- N2 Sr2 Zn1 (I4/mmm), at 5 GPa: HSE06@PBE calculated band gap Eg 1.82 eV
- zinc-blende HgSe (F-43m): PBE0 (remark: doubtful: the k-mesh, or the interpolation on it, may be too coarse) calculated Eg^dir 0.537 eV; vs experiment: band gap = 0.0 eV (zero-gap material)
- Hf1 N4 Nb1 Zr2 (P-6m2): PET-OMAD-S (machine-learned potential) (remark: without LO-TO splitting) ω_max(Γ) 638 cm-1
- Al1 N2 Sc1 (R3m): GGA-PBEsol elastic constant C33 333.3 GPa, elastic constant C44 31.01 GPa, polycrystalline Poisson's ratio ν (Hill average) 0.348, speed of sound (longitudinal, polycrystalline) 8.471 km s⁻¹, polycrystalline shear wave velocity 4.089 km s⁻¹, θD^el 591.9 K
- α-calcium fluoride: r2SCAN+rVV10 volume per atom 13.3 Å³ per atom; vs experiment: volume = 13.59 Å³/atom (diffraction)
- N2 Na1 Ta1 (R-3m), -2.4% biaxial strain in the (11-20) plane: HSE06@PBE calculated Eg^dir 2.940 eV
- copper: GGA-PBE volume per atom 12.0 Å³ per atom; vs experiment: volume = 11.81 Å³/atom (diffraction)
- C2 Sn1 Ti1 (P-4m2): GGA-PBE (remark: doubtful: it includes the strain energy of another functional's geometry) formation energy 0.35 eV per atom
- GaAlN2 (P4/mmm), at 5 GPa: PET-OMat-S (machine-learned potential) volume per atom 8.9 Å³ per atom
- Al1 Ir1 Ti2 (P4/mmm): MACE-MPA-0 (machine-learned potential) (remark: doubtful: it relaxed to a cell whose proportions differ from the given one's by over 8%) formation energy -0.57 eV per atom
- B2 BePd: GGA-PBE DOS within ~0.2 eV of EF 0.417 states/eV per atom, mean magnitude of the group velocity on the Fermi surface 6.013 10⁵ m/s
- rock-salt calcium selenide: DFT-LDA hole conductivity effective mass (directional harmonic mean) 0.370 m0